In3AlO6 (space group P-6m2), +1.6% uniaxial strain along [11-20]
functional: HSE06
⟨ε_⊥⟩: -0.595 %

V4WRu (space group Cmmm), -1% biaxial strain in the (001) plane
functional: r2SCAN+D3(BJ)
DOS within ~0.2 eV of E_F: 0.466 states/eV per atom
E_strain: 3.592 meV atom⁻¹
direction-averaged in-plane stress σ_ip (positive for tension): -4.353 GPa

Pt4Si3Ge5 (space group P-43m)
functional: HSE06
heat of formation: -0.39 eV per atom

Cs2RbTlCl4 (space group I4/mmm)
functional: PBEsol
lowest zone-centre optic mode frequency (negative when imaginary): -52.92 cm^-1

Mg3Zn3GeS8 (space group C2/m)
functional: PBEsol
heat of formation: -0.87 eV per atom

ordered Sn0.5Ge2.5C (space group R3m)
functional: GFN1-xTB (tight binding)
mean atomic volume: 19.4 Å³/atom

TiSe2 (space group P63mc), +0.8% biaxial strain in the (0001) plane
functional: r2SCAN+D3(BJ)
calculated energy gap: 0.00 eV
experimental value: unstrained TiSe2 (1T, normal (undistorted) phase, P-3m1): band gap = 0.08 eV (single crystal, ARPES)

ZnCuTeF (space group P4/nmm)
functional: HISS+SOC
mean atomic volume: 16.4 Å³/atom

NiSi2 (space group Fm-3m), +2% uniaxial strain along [110]
functional: vdW-DF2
mean atomic volume: 14.8 Å³/atom
experimental value: unstrained NiSi2 (Fm-3m): volume = 13.17 Å³/atom (diffraction)

Rh (space group R-3m)
functional: r²SCAN
mass density: 12.38 g/cm³
average nearest-neighbor distance: 2.681 Å
a: 2.694 Å
lattice parameter c: 19.77 Å
smallest separation between any rhodium atom and another atom: 2.681 Å
experimental value: Rh (fcc, Fm-3m): density = 12.4 g/cm³ (293 K)

La2SbSe (space group R-3m)
functional: OFR2
calculated energy gap: 0.00 eV

Nb3Mo3AlSn (space group R3)
functional: PBEsol
remark: doubtful
phonon-limited basal-plane resistivity at room temperature: 143.6 uOhm cm
phonon resistivity ρ_ph parallel to c at room temperature: 131.9 uOhm cm
λ_ep: 0.555
conduction-electron mean free path at room temperature: 2.262 nm

NiAu2Ag (space group Cm)
functional: r²SCAN
polycrystalline transverse sound velocity: 1.399 km s⁻¹
θ_D from elastic constants: 188.2 K

MgCd2ZnSe4 (space group R3m)
functional: MACE-MPA-0 (machine-learned potential)
lowest zone-centre optic mode frequency (negative when imaginary): 28.03 cm^-1

HgTl2Cl2 (space group I4/mmm)
functional: r²SCAN
average electronic part of the relative permittivity: 4.087
n_∞ (orientational average): 2.022

K2CaCl4 (space group C2/m), -1% isotropic strain within the (010) plane
functional: HSEsol
calculated energy gap: 6.35 eV

Hf2PtPd (space group P4/mmm)
functional: r2SCAN+rVV10
heat of formation: -0.85 eV per atom

Ba3Mg2As4 (space group C2/m), under 3 GPa
functional: SCAN
calculated energy gap: 0.00 eV

TaPd (space group P4/nmm), -0.8% uniaxial strain along [100]
functional: r²SCAN
lattice parameter c: 6.075 Å
mass density: 14.57 g/cm³
average nearest-neighbor distance: 2.693 Å
shortest center-to-vertex distance in the Ta coordination polyhedron: 2.693 Å
maximum distance from Ta to its first-shell neighbors: 3.305 Å
⟨ε_⊥⟩: 0.345 %

Nb2TiSiC4 (space group P3m1), +2.4% uniaxial strain parallel to [11-20]
functional: PBEsol
mean atomic volume: 12.7 Å³/atom

Mn8N (space group Fm-3m)
functional: PBEsol+DMFT
maximum long-time d-shell magnetic moment in the paramagnetic phase: 3.778 μB
maximum equal-time d-shell moment: 3.882 μB

PdCu4Sn (space group F-43m)
functional: HSEsol
mean atomic volume: 13.4 Å³/atom

SrTiF6 (space group Fm-3m)
functional: PBEsol
static dielectric constant ε_0: 5.8

ScSe (space group P-6m2)
functional: r²SCAN
a: 3.671 Å
lattice parameter c: 3.551 Å
mass density: 4.966 g/cm³
average nearest-neighbor distance: 2.765 Å

Fr2Rb2CuAg3Te4 (space group Cm)
functional: HSE06
mean atomic volume: 36.4 Å³/atom

body-centered tetragonal In, -2% uniaxial strain parallel to [001]
functional: PET-OMat-S (machine-learned potential)
mean atomic volume: 27.4 Å³/atom
experimental value: unstrained In (I4/mmm): volume = 26.14 Å³/atom (diffraction)

Cu2AuIn (space group P4/mmm)
functional: LAK
mean atomic volume: 16.4 Å³/atom

La2IrNi2 (space group Immm)
functional: PET-OMat-S (machine-learned potential)
bulk modulus: 95 GPa

CaNiSiGe2 (space group I4mm)
functional: MS0
remark: doubtful: it includes the strain energy of another functional's geometry
heat of formation: -0.39 eV per atom

LaAuO2 (space group R-3m), +1.5% biaxial strain in the (0001) plane
functional: BLYP
E_strain: 4.414 meV atom⁻¹
direction-averaged in-plane stress σ_ip (positive for tension): 2.056 GPa

Zn3CdAl2P2N8 (space group P1)
functional: vdW-DF-cx
directionally averaged hole effective mass (harmonic mean): 1.090 m_0

Zr3Sc3Ru2Au4 (space group I4/mmm)
functional: MACE-MPA-0 (machine-learned potential)
heat of formation: -0.64 eV per atom